First-principles data

According to PBEsol, the (010) facet of ordered AlP0.5As0.5 (Cm) (slab thickness = 6.0 Å) has a calculated direct gap Eg,dir of 0.300 eV.

According to PBE+D3(BJ), AgBi2S3Br (P21/m) has a calculated direct gap Eg,dir of 1.317 eV.

According to HSE06@PBE, the (001) facet of beta-gallium oxide (C2/m) (slab thickness = 11.4 Å) has a calculated direct gap Eg,dir of 2.632 eV. In experiments on bulk Ga2O3 (β, C2/m), the smallest direct gap is 4.9 eV (ARPES).

At the HSE06@PBE level, the (100) surface of SnSi3 (Pmn21) (10.1 Å film, hydrogen-capped) shows a calculated direct gap Eg,dir of 1.575 eV.

According to PBEsol, the (100) facet of ordered Hf0.5Ti0.5O2 (Pmn21) (slab thickness = 5.8 Å) has a calculated direct gap Eg,dir of 4.242 eV.

At the HSE06 level, AlBAs2 (R3m) shows a calculated direct gap Eg,dir of 1.469 eV.

According to HSE03, 4H-silicon carbide (P63mc) has a calculated direct gap Eg,dir of 4.167 eV. Measurements on SiC (cubic, F-43m) find a smallest direct gap of 6.0 eV (300 K).

According to HSE06@PBE, the (11-20) facet of hexagonal cadmium telluride (slab thickness = 11.6 Å) has a calculated direct gap Eg,dir of 2.034 eV. Experimentally, CdTe (P63mc) has a band gap of 1.47 eV (film, UV-Vis absorption).

At the r2SCAN level, the (10-11) facet of ilmenite-type sodium niobate (slab thickness = 17.9 Å) shows a calculated direct gap Eg,dir of 4.382 eV. Measurements on bulk NaNbO3 (Pbcm) find a smallest direct gap of 4.45 eV (295 K, spectroscopic ellipsometry).

At the HSE06@PBE level, the (010) surface of Cd3HgZnTe5 (Cm) (4.5 Å film) shows a calculated direct gap Eg,dir of 2.569 eV.

At the PBEsol level, antifluorite potassium sulfide shows a calculated direct gap Eg,dir of 2.476 eV.

According to PBE0@PBE, a free-standing 2D crystal of Bi2Te2Se (R-3m) (layer count 1) has a calculated direct gap Eg,dir of 2.283 eV. In experiments on bulk Bi2Te2Se (R-3m), the band gap is 0.3 eV.

At the PBE0@PBE level, a sheet of Sb2SeTe2 (R3m) (3 layers) shows a calculated direct gap Eg,dir of 0.657 eV. In experiments on bulk Sb2SeTe2 (alloy, R-3m), the band gap is 0.24 eV (300 K, infrared transmission).

According to PBE+D3(BJ), the (110) facet of beta-cristobalite silica (I-42d) (slab thickness = 5.3 Å) has a calculated direct gap Eg,dir of 4.159 eV. As measured, bulk SiO2 (P42/mnm) has an optical gap of 8.75 eV (single crystal, 290 K, optical absorption threshold).

At the revPBE level, the (100) facet of ordered Mg0.75Zn0.25O (I4/mmm) (slab thickness = 10.7 Å) shows a calculated direct gap Eg,dir of 2.872 eV.

At the HSE06@PBE level, the (11-20) facet of ordered CaSe0.5Te0.5 (R3m) (slab thickness = 9.5 Å) shows a calculated direct gap Eg,dir of 3.236 eV.

At the LDA level, a free-standing 2D crystal of InGaSeTe (Cm) (2 ML) shows a calculated direct gap Eg,dir of 1.112 eV.

According to PBE, the (100) surface of Cd4ZnTe5 (Imm2) (6.9 Å film) has a calculated direct gap Eg,dir of 1.505 eV. Measurements on Cd0.8Zn0.2Te (alloy, F-43m) find an optical gap of 1.57 eV (300 K, transmission cut-on energy, optical transmission).

At the PBEsol level, the (010) facet of CaPbF4 (calcium lead fluoride) (P21/m) (slab thickness = 3.8 Å) shows a calculated direct gap Eg,dir of 5.168 eV.

According to HSE06@PBE, a free-standing 2D crystal of ordered GeS0.5Se0.5 (P21/m) (2 ML) has a calculated direct gap Eg,dir of 1.875 eV. As measured, bulk GeS0.5Se0.5 (alloy, Pnma) has a smallest direct gap of 1.38 eV (polarised absorption and photoreflectance).

According to r²SCAN+D4, the (11-20) facet of GaAl2As3 (gallium aluminum arsenide) (P3m1) (slab thickness = 6.0 Å) has a calculated direct gap Eg,dir of 0.722 eV.

According to HSE06, the (11-20) surface of wurtzite MgO (P63mc) (5.0 Å film) has a calculated direct gap Eg,dir of 4.196 eV. In the lab, bulk MgO (Fm-3m) shows a band gap of 7.6 eV.

At the PW91 level, marcasite-type FeP2 (Pnnm) shows a calculated direct gap Eg,dir of 0.653 eV.

According to HSE06@PBE, the (10-10) facet of Mg6S3Te2Se (P31m) (slab thickness = 12.8 Å) has a calculated direct gap Eg,dir of 3.333 eV.